* rhombohedral LAO, [1-100] axis strained uniaxially by +2.4%: DFT (PBE) volume 11.4 Å³/atom; vs experiment: unstrained LaAlO3 (R-3c): volume = 10.85 Å³/atom (diffraction)
* YGaO3 (R32, no. 155): DFT (PBE) mean electron effective mass 0.37 m_e
* Li7TaO6 (R3, no. 146), [1-100] axis strained uniaxially by +0.75%: DFT (PBEsol) hole mass (harmonic mean over directions) 1.143 m_e, energy relative to the unstrained cell 0.146 meV/atom, uniaxial stress, positive in tension 0.932 GPa
* Na3BiCo2O6 (C2/m, no. 12): r2SCAN meta-GGA largest spin moment on one atom 2.690 μB
* indium(III) nitride: DFT (PBEsol) shear modulus (Hill average) 54.28 GPa, Young's modulus (Hill average) 143.6 GPa, elastic constant C11 214.9 GPa, elastic constant C12 106.1 GPa, elastic constant C13 88.03 GPa, elastic constant C33 220.9 GPa; vs experiment: C12 = 104 GPa (wurtzite, 300 K); InN (P63mc): C11 = 225 GPa (film, grazing-incidence inelastic x-ray scattering), C13 = 108 GPa (film, grazing-incidence inelastic x-ray scattering), C33 = 265 GPa (film, grazing-incidence inelastic x-ray scattering)
* silver(I,III) oxide (P42/mmc, no. 131), +1.5% biaxial strain parallel to (001): DFT-LDA (remark: without LO-TO splitting) highest zone-center phonon frequency 504 cm-1
* Sr2ZrPbO6 (P4/mmm, no. 123): DFT (PBEsol) formation energy -2.52 eV/atom
* Hf2ZrO6 (Immm, no. 71), under 6 GPa: r2SCAN meta-GGA lattice constant a 3.548 Å, lattice constant b 5.018 Å, lattice constant c 10.64 Å, density 9.539 g/cm³, mean distance to the nearest neighbour 2.166 Å, shortest distance from O to its first shell of neighbours 2.163 Å
* rhombohedral LaFeO3 (R-3c), at 2 GPa: DFT (PBE) (remark: doubtful) mean electron effective mass 1.74 m_e
* MnFeCoNi5 (P4/mmm, no. 123), fixed MnFePtNi5 cell: r2SCAN meta-GGA (remark: doubtful) density of states within about 0.2 eV of the Fermi level 0.632 states/eV per atom, spin polarisation near the Fermi level -54.68 %
* ordered Al0.25In0.75As (P-43m, no. 215): PET-OMAD-S (machine-learned potential) volume 26.8 Å³/atom
* Fe3Co2Mn (P4/mmm, no. 123): PET-OMat-S (machine-learned potential) elastic constant C44 120.1 GPa
* Heusler Co2MnGa (Fm-3m, no. 225): r2SCAN meta-GGA volume 11.4 Å³/atom
* MoReS4 (P-6m2, no. 187): DFT-LDA density of states within about 0.2 eV of the Fermi level 0.555 states/eV per atom
* ordered Hf0.5Zr0.5N (C2/m, no. 12), uniaxial ε_[100] = +3%, ε_⊥ = 0: PET-OMAD-S (machine-learned potential) energy relative to the unstrained cell 12.18 meV/atom, uniaxial stress, positive in tension 10.86 GPa
* AgCrS2 (C2/m), +1.2% biaxial strain in the (001) plane: DFT (PBEsol) largest spin moment on one atom 2.602 μB, energy relative to the unstrained cell 2.545 meV/atom, mean in-plane stress, positive in tension 1.977 GPa; vs experiment: AgCrS2 (R3m): ordered moment = 2.66 μB (for Cr, at 1.5 K, by neutron diffraction, on a powder)
* β-strontium disilicide (I41/amd, no. 141): DFT (PBEsol) transverse speed of sound in a polycrystal 3.384 km/s, elastic Debye temperature 397.2 K; vs experiment: SrSi2 (P4332): Debye temperature = 380 K (polycrystal, from elastic constants, quoted from Hashimoto et al.)
* MnAu2 (I4/mmm, no. 139), -1.5% biaxial strain parallel to (001): AM05 density of states within about 0.2 eV of the Fermi level 0.308 states/eV per atom, mean Fermi velocity 8.131 10⁵ m/s, spin polarisation near the Fermi level -1.39 %, largest spin moment on one atom 3.736 μB, energy relative to the unstrained cell 3.641 meV/atom, mean in-plane stress, positive in tension -2.366 GPa; vs experiment: unstrained MnAu2 (CaC2 type, I4/mmm): ordered moment = 3 μB (for Mn)
* InAlN2 (P3m1), -1.5% uniaxial strain along [0001]: GW (G0W0@PBE) calculated smallest direct gap 1.864 eV; vs experiment: Al0.5In0.5N (alloy, wurtzite, P63mc): optical gap = 2.56 eV (film, sputtered on sapphire, degenerate n-type 10^20-10^21 cm-3, Burstein-Moss shifted)
* La2Au2SnAs (P-6m2), -3% biaxial strain in the (0001) plane, other dimensions held: DFT (PBE) mean distance to the nearest neighbour 2.839 Å, shortest distance from As to its first shell of neighbours 2.616 Å, longest distance from As to its first shell of neighbours 2.616 Å
* Ba2PbZrO6 (P4/mmm, no. 123): MACE-MPA-0 (machine-learned potential) elastic constant C44 60.08 GPa, Poisson's ratio (Hill average) 0.272, longitudinal speed of sound in a polycrystal 5.536 km/s, transverse speed of sound in a polycrystal 3.100 km/s, elastic Debye temperature 408.4 K
* Co2NiSn6 (P-3m1): MS2 calculated band gap 0.00 eV
* LiZnAuSn (F-43m, no. 216), under 4.5 GPa: DFT-LDA calculated band gap 0.00 eV
* TaNb2P3 (Immm, no. 71): PET-MAD-S 1.6 (machine-learned potential) volume 16.5 Å³/atom